We ran r2SCAN on monoclinic ThHfO4 (space group P2/c) and found that its mean atomic volume is 13.6 Å^3/atom. We ran r2SCAN on hexagonal ZrBe5 (space group P6/mmm) and found that its mean atomic volume is 10.4 Å^3/atom. When Zr2BSb (space group P63/mmc) is calculated with r2SCAN+rVV10, the mean atomic volume is 19.1 Å^3/atom. When karrooite (magnesium dititanate) is calculated with r2SCAN+rVV10, the mean atomic volume is 11.3 Å^3/atom. Experiment gives it a volume of 11.37 Å³/atom (diffraction). We ran rev-vdW-DF2 on ZrSiPo (space group P4/nmm) and found that its mean atomic volume is 23.9 Å^3/atom. When orthorhombic strontium diiodide (space group Pnma) is calculated with r2SCAN+rVV10, the mean atomic volume is 38.2 Å^3/atom. Measurements on it find a volume of 42.38 Å³/atom (diffraction). We ran r2SCANh on Li3HgCd2Sb3 (space group I-4m2) and found that its mean atomic volume is 24.7 Å^3/atom. We ran r2SCAN on rock-salt silver monobromide (space group Fm-3m) and found that its mean atomic volume is 24.2 Å^3/atom. As measured, AgBr (Fm-3m) has a volume of 24.04 Å³/atom (diffraction).